{"compound": "beta-Si3N4", "space_group": "P6_3/m", "system": "starting from the P63/m structure", "lab value": "volume 10.40 Å³/atom (295 K, diffraction)", "method": "PET-OMAD-S+D3(BJ) (machine-learned potential)", "cell volume per atom [Å³ per atom]": 10.4}
{"compound": "monoclinic BiBaO3", "space_group": "C2/m", "system": "under +3.38% shear between [100] and [010]", "method": "DFT (PBE)", "energy difference ΔE with respect to the unstrained lattice [meV/atom]": 2.247, "stress in shear [GPa]": 1.236}
{"compound": "Cu3Au-type Ni3Mn", "system": "under biaxial strain of -0.75% in the (001) plane", "lab value": "unstrained Ni3Mn (Pm-3m): volume 11.60 Å³/atom (diffraction)", "method": "DFT (PBE)", "cell volume per atom [Å³ per atom]": 11.3}
{"compound": "Ge2SiN4", "space_group": "Cc", "system": "-0.5% biaxial strain in the (001) plane", "method": "DFT (PBEsol)", "CBM effective mass [m_e]": 0.30}
{"compound": "rhombohedral SbI3", "space_group": "R-3", "lab value": "density 4.9 g/cm³ (298 K), a = 7.466 Å (BiI3 type)", "method": "r²SCAN+D3(BJ)", "theoretical density [g cm⁻³]": 5.010, "nearest-neighbor distance averaged over all atoms [Å]": 3.002, "lattice constant a [Å]": 7.445}
{"compound": "ordered Sn0.5Ge0.5O", "space_group": "P4/nmm", "method": "DFT-LDA", "remark": "doubtful: it includes the strain energy of another functional's geometry", "formation energy per atom [eV per atom]": -1.40}
{"compound": "Ga2W3Hf3", "space_group": "R32", "method": "LAK", "DOS within ~0.2 eV of EF [states/eV per atom]": 0.885}
{"compound": "Sn2Ni3Au2", "space_group": "Cm", "method": "MACE-MPA-0 (machine-learned potential)", "formation energy per atom [eV per atom]": -0.09}
{"compound": "Al3NiAg", "space_group": "P3m1", "method": "DFT (r2SCAN)", "formation energy per atom [eV per atom]": -0.32}
{"compound": "VAlO3", "space_group": "R3c", "system": "no spin", "method": "DFT (PBE)", "lattice constant a [Å]": 4.903, "unit-cell parameter c [Å]": 13.45, "theoretical density [g cm⁻³]": 4.479, "nearest-neighbor distance averaged over all atoms [Å]": 1.898}
{"compound": "AlCu2Ni", "space_group": "R-3m", "system": "uniaxial strain ε = +0.75% along [0001]", "method": "DFT (PBEsol)", "DOS within ~0.2 eV of EF [states/eV per atom]": 0.607, "avg. Fermi velocity vF [10⁵ m/s]": 4.394, "energy difference ΔE with respect to the unstrained lattice [meV/atom]": 0.455, "applied uniaxial stress (σ > 0 for tension) [GPa]": 1.744}
{"compound": "ordered In0.5Al0.5N", "space_group": "P3m1", "method": "LDA (VWN)", "harmonic mean of the directional hole effective masses [m_e]": 0.384}